Computed values

1. RhRu(100) surface (space group No. 5), 5.7 Å film: PBEsol electron work function 4.86 eV
2. PtS4Se4Sn2Zr, neutral Sn-on-Se antisite defect (next to 2 Sn and 1 Zr) in a sheet, 36-atom cell: r2SCAN+rVV10 (remark: doubtful) electron work function 4.95 eV
3. CoP(100) surface (space group No. 62), 7.5 Å film: LDA electron work function 5.32 eV
4. FeB-type SiTi(100) surface, 9.7 Å film: PBE electron work function 2.96 eV
5. FeB-type HfSi (space group Pnma), (100) surface, 6.8 Å film: LDA electron work function 2.74 eV
6. Al2CuNi(010) surface (space group No. 8), 8.7 Å film: BLYP electron work function 3.79 eV
7. MoPt2-type VPt2 (space group Immm), (001) surface, 12.6 Å film: PBEsol electron work function 5.37 eV
8. tetragonal AsMn2(001) surface, 19.0 Å film: r2SCAN electron work function 3.76 eV
9. CrHV(010) surface (space group No. 8), 7.2 Å film: PBE (remark: doubtful) electron work function 3.87 eV
10. NbWS4, sheet: r2SCAN+SOC electron work function 6.08 eV
11. AsNbP(100) surface (space group No. 12), 4.0 Å film: PBEsol electron work function 4.14 eV
12. Cu3Au-type Cu3Pt(111) surface, 6.4 Å film: PBE (remark: doubtful: the k-mesh, or the interpolation on it, may be too coarse) electron work function 5.08 eV
13. D022 VAl3 (space group I4/mmm), (100) surface, 7.5 Å film: PBE electron work function 4.46 eV
14. C2CrTa(11-20) surface (space group No. 187), 5.4 Å film: PBE (remark: doubtful) electron work function 4.07 eV
15. Pb5S4Se (space group R-3m), (11-20) surface, 6.3 Å film: LDA electron work function 4.37 eV
16. As2Zr(001) surface (space group No. 62), 13.5 Å film: PBEsol electron work function 4.28 eV
17. C2MoTi(11-20) surface (space group No. 187), 7.1 Å film: PBE electron work function 3.98 eV
18. TaS (space group P-6m2), (11-20) surface, 9.8 Å film: BLYP electron work function 3.50 eV
19. γ-Fe(001) surface, 7.0 Å film: PBEsol (remark: not the ground state) electron work function 4.52 eV; vs measured: Fe (γ, Fm-3m): work function = 4.31 eV (thermionic)
20. MoTe2 (space group P21/m), sheet, 1 layer: PBE+D3(BJ) electron work function 4.44 eV; vs measured: MoTe2 (1T' (monoclinic), P21/m): work function = 4.5 eV (film, UPS)
21. NbSe2, neutral vacancy on the Se sublattice in a sheet, under +2.4% of biaxial strain in its plane, 36-atom cell: optB88-vdW electron work function 5.58 eV
22. Se4Ti3(0001) surface (space group No. 176), 3.6 Å film: PBE electron work function 4.65 eV
23. CoO2Pt(11-20) surface (space group No. 166), 8.4 Å film: PBE electron work function 4.57 eV
24. NbW2(10-10) surface (space group No. 164), 15.6 Å film: PBEsol electron work function 4.28 eV